DFT results

NaV4O8 in P21/c by r2SCAN+U (remark: the magnetic order is undecided) -> maximum local magnetic moment 1.46 μB, magnetic polarization J 0.42 T
MgRh2Ge in I4/mmm by DFT-r2SCAN -> calculated density 9.05 g cm⁻³, decomposition energy (negative if stable) 10 meV atom⁻¹, cohesion energy 4.75 eV atom⁻¹, Fermi-level density of states 0.34 per eV per atom
KLi2Bi in Pmmn, orthorhombic by DFT-r2SCAN -> magnetic moment 0.00 Bohr magnetons per atom
CaOs2Si2 in I4/mmm, tetragonal by r2SCAN+rVV10 -> formation energy from the elements -0.57 eV atom⁻¹
low-temperature orthorhombic La2NiO4, double counting: following, kelvin: 600 by PBEsol+DMFT at 600 K -> spectral weight on magnetic ions normalised to the total at the poorer edge of the DMFT energy gap, assigned 0 if there is no gap or a broad band sets it 0.0 %
LiSr2Rh3 in R-3m, rhombohedral by DFT-PBEsol (remark: the magnetic order is undecided) -> maximum local magnetic moment 0.26 μB, magnetic polarization J 0.00 T, absolute value of the spin polarization at E_F 0.0 %, energetic preference for ferromagnetism over the lowest-lying alternative ordering -1 meV per magnetic atom
BaSc(BO3)(CO3) in R3c, rhombohedral by DFT-r2SCAN -> magnetic moment 0.00 Bohr magnetons per atom
Y2MgPd2 in P4/mbm, tetragonal by DFT-r2SCAN -> V/N 22.2 Å³/atom
TbThN2F in P3m1 by DFT-r2SCAN -> V/N 15.3 Å³/atom
antimony trifluoride in Ama2, orthorhombic by r2SCAN+D4 -> theoretical E_g 5.07 eV [experiment: optical gap = 4.3 eV (UV-vis-NIR absorption edge)]
NaCeSe2 in R-3m, rhombohedral by DFT-PBE -> theoretical smallest valence-to-conduction band separation at the same k-point 0.20 eV
Cs3La2Bi3 in Pmmn, orthorhombic by DFT-HSE06 -> theoretical E_g 0.88 eV
K2ZnF4 in I4/mmm by r2SCAN+rVV10 -> calculated density 3.47 g cm⁻³, decomposition energy (negative if stable) -3 meV atom⁻¹, cohesion energy 3.92 eV atom⁻¹
Sr2CaAsN in Imma, orthorhombic by DFT-r2SCAN -> ion-clamped dielectric constant (r²SCAN) 7.47
CuAsF5 in P2_1, monoclinic by DFT-r2SCAN -> maximum local magnetic moment 0.73 μB, magnetic polarization J 0.00 T, energetic preference for ferromagnetism over the lowest-lying alternative ordering -33 meV per magnetic atom
TiHg in P4/nmm, tetragonal, nonmagnetic calculation by DFT-r2SCAN -> V/N 19.0 Å³/atom [experiment: TiHg (P4/mmm): volume = 18.29 Å³/atom (diffraction)]
FeRh3 in Pm-3m by DFT-PBE -> magnetic moment 0.00 Bohr magnetons per atom
SeBrCl3 in I-43m, cubic by r2SCAN+D4 -> formation energy from the elements -0.40 eV atom⁻¹
Ca3GeN3 in R-3, rhombohedral by DFT-r2SCAN -> theoretical smallest valence-to-conduction band separation at the same k-point 1.16 eV
P4O8 in C2/c by r2SCAN+D4 -> V/N 13.4 Å³/atom
In4SbAs3 in P-43m, cubic by r2SCAN+rVV10 -> formation energy from the elements -0.30 eV atom⁻¹
MnP-type nickel monosilicide in Pnma, orthorhombic by DFT-r2SCAN -> formation energy from the elements -0.47 eV atom⁻¹ [experiment: formation enthalpy = -20.5 kcal/mol (298 K, listed as formation energy)]
NbFeBe4 in Cmmm, orthorhombic, nonmagnetic calculation by DFT-r2SCAN -> theoretical E_g 0.00 eV
KSrVS4 in P2_1, monoclinic by DFT-PBE -> magnetic moment 0.00 Bohr magnetons per atom
Ca4Ti3O10 in I4/mmm, tetragonal by DFT-PBE -> formation energy from the elements -3.07 eV atom⁻¹ [experiment: Ca4Ti3O10 (Pbca): formation enthalpy = -5664.7 kJ/mol (298 K)]
tetragonal rubidium cadmium fluoride by r2SCAN+rVV10 -> magnetic moment 0.00 Bohr magnetons per atom
BiMnTe2I in R3m, rhombohedral by r2SCAN+rVV10 -> magnetic moment 0.00 Bohr magnetons per atom
NaSnC8 in P-3m1, trigonal by r2SCAN+rVV10 -> magnetic moment 0.00 Bohr magnetons per atom
Ba2MgZn3Bi4 in C222, orthorhombic by HSE06 with spin-orbit coupling -> HSE06 band gap reduction due to spin-orbit coupling 0.00 eV
FeSeI in Pmn2_1, orthorhombic by r2SCAN+rVV10 -> formation energy from the elements -0.28 eV atom⁻¹
Rb2Cu2TiSe4 in P222, orthorhombic by DFT-r2SCAN -> first-step mass loss due to Se release 11.9 %
Cs3LaV2O8 in P-3m1, trigonal by DFT-HSE06 -> theoretical E_g 5.02 eV